DFT results

At the TASK level, zinc-blende Si0.5Ge0.5 (F-43m, #216) (uniaxial [001] strain of +3.6%) shows a calculated E_g (direct) of 2.428 eV. At the DFT-HSE06 level, orthorhombic magnesium silicon nitride (uniaxial [100] strain of +2.4%) shows a calculated E_g (direct) of 5.852 eV. As measured, MgSiN2 (Pna21) has a smallest direct gap of 6.35 eV (film, optical transmittance). At the DFT-HSE06 level, AlB4N5 (I-4, #82) (biaxial ε_∥ = +4.5%, (001) plane) shows a calculated E_g (direct) of 6.658 eV. At the r2SCAN0 level, Y3Sc2InN6 (C2/m, #12) shows a calculated E_g (direct) of 2.659 eV. According to DFT-HSE06, Li3TaS4 (P-43m, #215) has a calculated E_g (direct) of 4.245 eV. At the DFT-HSE06 level, anatase-type zirconia (biaxial ε_∥ = -1.2%, (110) plane) shows a calculated E_g (direct) of 5.723 eV. In the lab, unstrained ZrO2 (monoclinic, P21/c) shows a smallest direct gap of 5.3 eV (electron energy loss spectroscopy). At the SCAN+rVV10 level, Cs2AuCl (Cmcm, #63) shows a calculated E_g (direct) of 1.053 eV. At the DFT (LDA) level, Na3Ag3Sb2 (R-3m, #166) (uniaxial strain ∥ [0001]: +2%, transverse dimensions constant) (remark: doubtful: the gap is so narrow that the bands may be crossed or inverted) shows a calculated E_g (direct) of 0.363 eV. At the PBE0-1/3 level, Zn2STe (P3m1) (+3% uniaxial strain along [11-20]) shows a calculated E_g (direct) of 2.413 eV, a strain energy per atom of 4.856 meV atom⁻¹ and a uniaxial stress (tension positive) of 2.112 GPa. At the HSE06+D3 level, SiAsS (P-1, #2) (uniaxial [100] strain of +1.2%) shows a calculated E_g (direct) of 2.652 eV, a strain energy per atom of 0.132 meV atom⁻¹ and a uniaxial stress (tension positive) of 0.268 GPa. At the DFT-HSE06 level, gamma-Si3N4 (Fd-3m) (+3% biaxial strain in the (111) plane) shows a calculated E_g (direct) of 3.978 eV, a strain energy per atom of 37.82 meV atom⁻¹ and a mean in-plane normal stress in the tension-positive convention of 23.25 GPa. In experiments on unstrained Si3N4 (γ, spinel, Fd-3m), the band gap is 5.05 eV (direct). At the optB88-vdW level, BaNiO3 (P63mc) (+1.5% uniaxial strain along [11-20]) (remark: doubtful) shows a calculated E_g (direct) of 1.142 eV. At the HISS level, ordered Ga2.5Al0.5NP2 (P3m1, #156) shows a calculated E_g (direct) of 0.342 eV and a direction-averaged hole mass m_h (harmonic mean) of 0.302 m_e. At the DD-RSH-CAM level, wurtzite zinc selenide (P63mc, #186) shows a calculated E_g (direct) of 2.896 eV. Experiment gives it a band gap of 2.8 eV (wurtzite). At the WC level, KAlSbH (R3m, #160) (biaxial ε_∥ = -1%, (0001) plane) shows a calculated E_g (direct) of 2.010 eV. At the evGW0@r2SCAN level, double perovskite MgLa2GeO6 (at p = 15 GPa) shows a calculated E_g (direct) of 7.281 eV.